Rb2Sn2O3 (R-3m) was studied in r2SCAN+rVV10, where its theoretical band gap equals 1.24 eV.

Experimentally, NiMoO4 (P2/c) has a band gap of 1.7 eV (polycrystal, 295 K, optical reflectance edge). wolframite-type nickel molybdate was studied in HSE06 hybrid DFT, where its theoretical band gap equals 3.46 eV.

LaMgCu2 (P63/mmc) was studied in r2SCAN meta-GGA, where its theoretical band gap equals 0.00 eV.

When In2Se3 (P61) is measured, the band gap is 2.0 eV (γ, approximate). Within DD-RSH-CAM with spin-orbit coupling, γ-indium(III) selenide (P61) is found to have a theoretical band gap of 2.24 eV.

Within HSE06 hybrid DFT, Hg2CdTe2S (Imm2) is found to have a theoretical band gap of 0.42 eV.

Within HSE06 hybrid DFT, tetragonal Ruddlesden-Popper Sr3Hf2O7 (I4/mmm) is found to have a theoretical band gap of 5.27 eV.

When LaSi5 (C2/m) is measured, the band gap is 0 eV (a metal, no gap). Within HSE06 hybrid DFT, LaSi5 (C2/m) is found to have a theoretical band gap of 0.00 eV.

In experiments on Ag3AsO4 (P-43n), the band gap is 1.6 eV (powder). Within an optimally tuned hybrid with spin-orbit coupling and HSE06's permittivity, Ag3AsO4 (P-3m1) (permittivity: HSE06) is found to have a theoretical band gap of 2.37 eV.

LuSb3O9 (Cc) was studied in HSE06 hybrid DFT, where its theoretical band gap equals 3.00 eV.

Li3Ca2SbO6 (C2/m) was studied in HSE06 hybrid DFT, where its theoretical band gap equals 5.22 eV.

Within HSE06 hybrid DFT, OsSn (P213) is found to have a theoretical band gap of 0.59 eV.

Within r2SCAN meta-GGA, YMnB4 (Pbam) is found to have a theoretical band gap of 0.00 eV.

Experiment gives CdAs2 (I4122) a band gap of 0.99 eV (300 K, optical absorption). cadmium diarsenide (I4122) was studied in G0W0 with spin-orbit coupling, where its theoretical band gap equals 0.94 eV.

Ba2AlH7 (C2/c) was studied in HSE06 hybrid DFT, where its theoretical band gap equals 4.00 eV.

TiAs12O20 (I23) was studied in HSE06 hybrid DFT, where its theoretical band gap equals 4.00 eV.

Within GW (G0W0@HSE06), GaNb3O9 (C2/c) is found to have a theoretical band gap of 6.12 eV.

Mg2SnGeN4 (Pc) was studied in HSE06 hybrid DFT, where its theoretical band gap equals 3.05 eV.

CuCd2GaTe4 (I-42m) was studied in HSE06 hybrid DFT, where its theoretical band gap equals 1.32 eV.

As measured, BaSi2 (Pnma) has a band gap of 1.3 eV. Within HSE06 hybrid DFT, orthorhombic barium disilicide (Pnma) is found to have a theoretical band gap of 1.22 eV.

PbMgGa2N4 (I-42m) was studied in HSE06 hybrid DFT, where its theoretical band gap equals 1.59 eV.

CuMg2InS4 (I-42m) was studied in HSE06 hybrid DFT, where its theoretical band gap equals 2.44 eV.

Cu2CdSnTeSe3 (Cm) was studied in HSEsol, where its theoretical band gap equals 0.62 eV.

In the lab, Sr2WO5 (Pna21) shows a band gap of 4.0 eV (powder, UV-vis diffuse reflectance). Within HSE06 hybrid DFT, Sr2WO5 (P1) is found to have a theoretical band gap of 3.79 eV.

As measured, ScCo2 (MgCu2 type, Fd-3m) has a band gap of 0 eV (a metal, no gap). cubic Laves phase ScCo2 (non-spin-polarized) was studied in r2SCAN meta-GGA, where its theoretical band gap equals 0.00 eV.

Within r2SCAN meta-GGA, Ni5Si2 (Cccm) is found to have a theoretical band gap of 0.00 eV.

Within G0W0 with spin-orbit coupling, Cd2Zn2TeS3 (C2) is found to have a theoretical band gap of 2.30 eV.

Experimentally, WO3 (P21/c) has a band gap of 2.7 eV. Within HSE06 hybrid DFT, WO3 (P4/nmm) is found to have a theoretical band gap of 1.76 eV.

monoclinic SrBiO3 was studied in GW (G0W0@r2SCAN), where its theoretical band gap equals 1.54 eV.

Within GW (G0W0@r2SCAN), titanium orthosilicate (F-43m) is found to have a theoretical band gap of 7.41 eV.

NaGdCl4 (P-1) was studied in HSE06 hybrid DFT, where its theoretical band gap equals 5.79 eV.

Within HSE06 hybrid DFT, NaBaP3O9 (P-1) is found to have a theoretical band gap of 7.47 eV.

Within r2SCAN meta-GGA, Sc6MnSb2 (P-62m) is found to have a theoretical band gap of 0.00 eV.